First-principles data

AsBBaPt2 in I4mm | r2SCAN-L | enthalpy of formation -0.54 eV per atom
Bi3In4S12Sb in Pm | PBEsol+D3 | theoretical VBM–CBM gap 1.40 eV
ordered PbS0.6Se0.4 in R-3m, uniaxially strained by -4.5% along [0001], zero transverse strain | DFT (r2SCAN) (remark: without LO-TO splitting) | ω_max(Γ) 239 1/cm
Cu2S3SeSnZn in P1, +1% [010] uniaxial strain | r2SCAN+SOC | theoretical VBM–CBM gap 0.36 eV
Mg3GeSe4 in I-42m | DFT (r2SCAN) | electron effective mass m* 0.53 m0
Li3PO4 (lithium orthophosphate) in I-42m | hybrid DFT (HSE06) | theoretical VBM–CBM gap 7.99 eV [observed: Li3PO4 (Pnma): optical gap 8.16 eV (single crystal, 293 K, optical absorption edge at K = 100 cm-1)]
ZnIn2SiN4 in I-42m | DFT (r2SCAN) | cell length a 4.714 Å | lattice parameter c 9.175 Å | crystallographic density D_x 6.176 g/cm³ | ⟨d_NN⟩ 1.898 Å
L21 Pd2SnY | hybrid DFT (HSE06) | volume per atom 19.2 Å³/atom [observed: volume 18.81 Å³/atom (diffraction)]
Al2SiZr in Cmcm | hybrid DFT (HSE06) | theoretical VBM–CBM gap 0.00 eV
BeS2Se2Zn3 in Pm | hybrid DFT (HSE06) | volume per atom 20.0 Å³/atom
ordered AuGaTe1.5Se0.5 in C2 | PET-OMat-S (machine-learned potential) | maximum zone-centre vibrational frequency of the computational cell 197.5 1/cm
AlIn2Sb3 in C222_1 | DFT-PBEsol | lowest q = 0 optical phonon frequency ν_opt (minus sign if imaginary) 37.16 1/cm | average κ_L at room temperature 8.869 W/m-K | average κ_L at room temperature (isotopically pure) 8.902 W/m-K
ScCuTe2 in P-421m | MACE-MPA-0 (machine-learned potential) | elastic stiffness c44 28.17 GPa | isotropic Poisson ratio (VRH) 0.282 | speed of sound (longitudinal, polycrystalline) 3.617 km s⁻¹ | speed of sound (shear waves, polycrystal) 1.992 km s⁻¹ | Debye temperature (elastic) 224.9 K
ordered Ga0.2In0.8As0.6P0.4 in R3m, pressurized to 2 GPa | hybrid DFT (HSE06) | theoretical lowest direct band-gap energy E_dir 0.671 eV
Ba2PbSrTe4 in P2/m | DFT (r2SCAN) | theoretical VBM–CBM gap 2.30 eV
AlGaInN3 in P3m1, +1% [0001] uniaxial strain | PBEsol on HSE06 bands with spin–orbit coupling | isotropically averaged electron mobility μ_e at room temperature 1371 cm² V⁻¹ s⁻¹ | electron mobility along the stress direction at room temperature 1564 cm² V⁻¹ s⁻¹ | mean transverse electron mobility (⊥ to the loading axis, 300 K) 1275 cm² V⁻¹ s⁻¹ | directionally averaged hole mobility at room temperature 28.95 cm² V⁻¹ s⁻¹ | hole mobility along the stress direction at room temperature 2.566 cm² V⁻¹ s⁻¹ | μ_p (⊥ stress, avg., 300 K) 42.14 cm² V⁻¹ s⁻¹
ordered Mg0.25Zn0.75Se0.25S0.25Te0.5 in Pm | DFT (LDA) | volume per atom 24.7 Å³/atom
MgSc2In in Fm-3m | DFT-PBEsol | enthalpy of formation -0.33 eV per atom
CsH2N in Cm, (100)-plane biaxial strain: +2% | vdW-DF2 | volume per atom 20.3 Å³/atom
Ga6InP7 in R3m, +2% equibiaxial strain in (0001), other strain components zero | DFT (r2SCAN) | lowest q = 0 optical phonon frequency ν_opt (minus sign if imaginary) 42.42 1/cm
Mg4Sr in Fmmm | DFT (r2SCAN) | volume per atom 29.9 Å³/atom [observed: Mg4Sr (P63/mmc): volume 30.15 Å³/atom (diffraction)]
NiAl (nickel monoaluminide) in Pmmn | hybrid DFT (HSE06) | volume per atom 12.3 Å³/atom [observed: NiAl (Pm-3m): volume 11.96 Å³/atom (diffraction)]
Al4Ti3W in C2/m | EAM (force field) | Hill-averaged shear modulus G_H 25.12 GPa | polycrystalline Young's modulus (Hill) 69.33 GPa | isotropic Poisson ratio (VRH) 0.380 | speed of sound (longitudinal, polycrystalline) 4.999 km s⁻¹ | speed of sound (shear waves, polycrystal) 2.197 km s⁻¹ | Debye temperature (elastic) 285.2 K
Ga2LaSi2 in P-3m1 | PET-OMat-S (machine-learned potential) | Hill-averaged shear modulus G_H 36.62 GPa | polycrystalline Young's modulus (Hill) 91.88 GPa | elastic stiffness c11 108.6 GPa | elastic stiffness c12 37.64 GPa | elastic stiffness c13 40.62 GPa | elastic stiffness c33 106.2 GPa
Mo5Ta3 in Cmmm | EAM (force field) | compression modulus 236 GPa
Al2LaScSi2 in P-3m1 | hybrid DFT (HSE06) | elastic stiffness c33 104.6 GPa | elastic stiffness c44 66.67 GPa | isotropic Poisson ratio (VRH) 0.218 | speed of sound (longitudinal, polycrystalline) 6.419 km s⁻¹ | speed of sound (shear waves, polycrystal) 3.853 km s⁻¹ | Debye temperature (elastic) 465.9 K
V2AlZn5 in C222 | DFT (r2SCAN) | theoretical VBM–CBM gap 0.00 eV
ordered La3As1.5P0.5 in Cm, +1% [100] uniaxial strain | BEEF-vdW | electronic DOS in a window of about ±0.2 eV centered on the Fermi energy 0.876 states/eV per atom | E_strained − E_unstrained 0.459 meV per atom | uniaxial stress (+ tensile, − compressive) 0.458 GPa
ordered In0.75Ga0.25Sb0.25As0.75 in R3m | DFT (LDA) | volume per atom 27.6 Å³/atom
BaMo2O8Pb in I-4 | vdW-DF-C09 | electron effective mass m* 1.29 m0
ordered In0.125Ga0.375Al0.5P in R3m | DFT (LDA) (remark: doubtful: it includes the strain energy of another functional's geometry) | enthalpy of formation -0.49 eV per atom
scheelite-type hafnium germanate, +1.2% [100] uniaxial strain | DFT-PBEsol | E_strained − E_unstrained 1.443 meV per atom | uniaxial stress (+ tensile, − compressive) 3.761 GPa